RbDyS2 (R-3m): calculated and measured properties

Volume. Calculations give 26.84 Å³/atom with r2SCAN+rVV10. Experiment gives 27.22 Å³/atom (293 K, diffraction).